Calculated properties

CuLaO3 (space group R-3c, rhombohedral), +0.5% biaxial strain in the (0001) plane
functional: vdW-DF-cx
cell volume per atom: 11.5 Å³ per atom
lab value: unstrained CuLaO3 (R-3c): volume 11.54 Å³/atom (diffraction)

CrVB2 (space group Amm2, orthorhombic), +0.75% biaxial strain in the (001) plane
functional: PBEsol
cell volume per atom: 8.6 Å³ per atom

corundum-type diindium trioxide
functional: PET-MAD-S 1.6 (machine-learned potential)
cell volume per atom: 12.7 Å³ per atom
lab value: volume 12.61 Å³/atom (diffraction)

ZrHfSe10 (space group Amm2, orthorhombic), -1.2% biaxial strain in the (001) plane
functional: PET-OMat-S+D3(BJ) (machine-learned potential)
cell volume per atom: 24.7 Å³ per atom

3R-MoSe2 (space group R3m)
functional: GFN1-xTB (tight binding)
remark: doubtful: it relaxed to a cell whose proportions differ from the given one's by over 8%
cell volume per atom: 20.2 Å³ per atom

SnCr2MnO6 (space group R3, rhombohedral)
functional: rigid-ion Morse (force field)
cell volume per atom: 10.9 Å³ per atom

AuSrS2 (space group C2/m, monoclinic)
functional: PBEsol
cell volume per atom: 24.0 Å³ per atom

CdMgS2 (space group P4/mmm, tetragonal)
functional: r2SCAN
cell volume per atom: 19.1 Å³ per atom